DFT results

* VTa₂C₂ [R-3m, no. 166], compare: mixture: RPBE volume calculated with the RPBE functional 12.19 Å3/atom, ΔEf (RPBE) -0.507 eV per atom
* majindeite (Mo₃Mg₂O₈), compare: elements: RPBE volume calculated with the RPBE functional 11.52 Å3/atom, ΔEf (RPBE) -2.058 eV per atom; vs measured: volume = 10.93 Å³/atom (293 K, diffraction)